Calculated properties

Calculations on FeO3Sb in No. 161 (ε_biax = +0.5% in the (0001) plane) with LDA+U yield a highest spin moment of any atom of 4.220 Bohr magnetons.
Calculations on CoF6Hf in No. 67 with PBE+U yield a highest spin moment of any atom of 2.820 Bohr magnetons.
Calculations on ordered EuS0.5Te0.5 in No. 123 (-1% axial strain in the [001] direction) with PBEsol yield a highest spin moment of any atom of 7.052 Bohr magnetons.
Calculations on Cr4FeMgO8 in No. 44 (+1.5% axial strain in the [100] direction) with r²SCAN yield a highest spin moment of any atom of 3.567 Bohr magnetons.
With PBEsol, we obtain for MnNiO2 in C2/m (on the lattice of FeNiO2) a highest spin moment of any atom of 3.973 Bohr magnetons.
Calculations on Ag2CdF7V in No. 74 with r²SCAN yield a highest spin moment of any atom of 1.860 Bohr magnetons.
Calculations on a sheet of Cu2ReBr6 with HSE06 yield a highest spin moment of any atom of 2.626 Bohr magnetons.
Calculations on a 2D slab of CdCl4Mn (uniaxial strain of +2% in the sheet plane, transverse to the shortest primitive vector, no Poisson relaxation) with PBE+U yield a highest spin moment of any atom of 4.645 Bohr magnetons.
With PBE+U, we obtain for Co2Mn5O12V in No. 12 a highest spin moment of any atom of 4.040 Bohr magnetons.
With AM05, we obtain for MnS2 in Pnnm a highest spin moment of any atom of 1.086 Bohr magnetons. In experiments on MnS2 (Pa-3), the ordered moment is 5 μB (for Mn, 4.2 K).
Calculations on CoPS3 in No. 5 with LDA (remark: not the ground state; doubtful) yield a highest spin moment of any atom of 0.000 Bohr magnetons. In the lab, CoPS3 (monoclinic layered, C2/m) shows an ordered moment of 3.36 μB (single crystal, for Co, 4 K, single-crystal neutron diffraction).
With PBE+U, we obtain for CoF7HfRb in No. 63 a highest spin moment of any atom of 2.800 Bohr magnetons.
Calculations on OSeTiTl in No. 25 with HSE06 (remark: doubtful: the k-mesh, or the interpolation on it, may be too coarse) yield a highest spin moment of any atom of 0.422 Bohr magnetons.
Calculations on KMnS2 in No. 15 with PBE yield a highest spin moment of any atom of 1.714 Bohr magnetons.
Calculations on CdMnO6Ti2 in No. 146 with PBE yield a highest spin moment of any atom of 4.007 Bohr magnetons.
With r²SCAN, we obtain for CrO4V-III a highest spin moment of any atom of 2.850 Bohr magnetons. Measurements on CrO4V (Cmcm) find an ordered moment of 2.1 μB (powder, for Cr, 4.2 K, low-resolution neutron diffraction).